DFT results

When the (100) surface of Ca6AuMg (C2/m) (11.8 Å film) is calculated with GGA-PBE, the work function is 2.77 eV.
When a neutral Ga vacancy defect (next to 1 Ga and 3 Se) in a sheet of ordered GaTe0.5Se0.5 (64-atom simulation cell, with respect to the elemental phases) is calculated with r²SCAN (remark: doubtful: it includes the strain energy of another functional's geometry), the formation energy is 2.94 eV.
We ran GGA-PBEsol on the (001) face of C54-TiSi2 (4.2 Å thick) and found that its work function is 4.06 eV. As measured, TiSi2 (Fddd) has a work function of 4.53 eV (photoemission in ultrahigh vacuum).
When Ge2N2O (Cmc2_1, No. 36) is calculated with AM05, the calculated widest gap near the Fermi level is 2.437 eV and the calculated gap between filled and empty levels is 2.437 eV.
When the (11-20) face of SiTiN2 (R-3m, No. 166) (5.6 Å thick) is calculated with GGA-PBE, the density of states within about 0.2 eV of the Fermi level is 0.634 states/eV per atom.
We ran r²SCAN on the (11-20) surface of CdHgSSe (R3m) (8.5 Å film) and found that its ionization potential is 5.89 eV.
We ran MACE-MPA-0+D3(BJ) (machine-learned potential) on ordered Hf0.5Zr0.5Cl4 (P2, No. 3) and found that its formation energy is -2.04 eV per atom.
We ran MACE-MPA-0 (machine-learned potential) on Pt substituting for Ni in NiCuAl (P3m1) (1 in 9) and found that its substitution energy is -0.79 eV.
We ran PBE+D3(BJ) on a free-standing 2D crystal of Mg2CaCl6 (C2/m, No. 12) (1-layer slab) and found that its cleavage energy is 0.19 J/m².
We ran GGA-PBE on the (10-10) surface of Mg3SeTe2 (P63mc) (3.9 Å film) and found that its mean distance to the nearest neighbour is 2.630 Å, its distance between the film's outermost nuclei is 2.342 Å and its shortest distance between two atoms is 2.510 Å.
When HfTiO4 (P2/c) is calculated with GGA-PBEsol, the mean distance from Hf to its 6 nearest neighbours is 2.069 Å.
When a (0001) film of Fe3Co2 (about 8 Å thick ({111} on the underlying cubic axes), with Pt for the outermost Co) is calculated with GGA-PBEsol, the work function is 4.92 eV.
When the (100) face of SrNi2Ge2 (I4/mmm, No. 139) (12.4 Å thick) is calculated with GGA-PBEsol, the mean distance to the nearest neighbour is 2.483 Å, the distance between the film's outermost nuclei is 10.62 Å and the shortest distance between two atoms is 2.277 Å.
When ordered Ge0.75Si0.25O2 (C2/m, No. 12) is calculated with HSE03, the calculated band gap is 3.99 eV.
When a (11-20) film of YAlO3 (about 11 Å thick) is calculated with HSE06@PBE, the electron affinity is 2.13 eV.
We ran GGA-PBEsol on ordered Ge1.5Si1.5N4 (C2, No. 5) and found that its formation energy is -0.62 eV per atom.
When an As dopant on a Se site (site 1 of 2) in ordered GeS0.5Se1.5 (C2, No. 5) (8.33% As substitution) is calculated with GGA-PBE, the calculated gap between filled and empty levels is 0.521 eV.
When the (100) face of D022 Pd3In (4.1 Å thick) is calculated with GGA-PBEsol, the density of states within about 0.2 eV of the Fermi level is 0.611 states/eV per atom.
When the (010) face of LaLuO3 (P2_1/m, No. 11) (7.5 Å thick) is calculated with GGA-PBEsol (remark: doubtful: the cells may differ in a second way, such as a distortion that only some of them made, so their differences needn't come from the stated change), the ionization potential is 4.25 eV.
When a Sb dopant on a S site (next to 1 Mg and 3 Zn) in ordered Mg0.5Zn0.5S0.75Se0.25 (P3m1, No. 156) (doped with 8.33% antimony, biaxially strained by +1.6% in the ordered crystal's own (0001) plane) is calculated with GGA-PBEsol, the lattice constant a is 4.007 Å, the lattice constant c is 12.94 Å, the mean distance from the doped site to its 4 nearest neighbours is 2.638 Å and the change in volume per atom is 1.896 %.
We ran GGA-PBEsol on a neutral O vacancy defect (6-fold site) in tetragonal SrTiO3 (40-atom simulation cell, with respect to the elemental phases) and found that its formation energy is 5.32 eV.
When a neutral Te vacancy defect in Zr3Te2S (R32, No. 155) (cell size N_atoms = 24) is calculated with DFT-LDA, the calculated gap between filled and empty levels is 0.000 eV.
When the (10-10) face of LuF3 (P-3m1, No. 164) (6.6 Å thick) is calculated with GGA-PBEsol (remark: doubtful), the surface energy is 0.34 J/m².
We ran GGA-PBEsol on a neutral Te vacancy defect (site 4 of 5) in Ge2BiSbTe5 (Cm, No. 8) (36-atom simulation cell, with respect to the elemental phases) and found that its formation energy is 1.50 eV.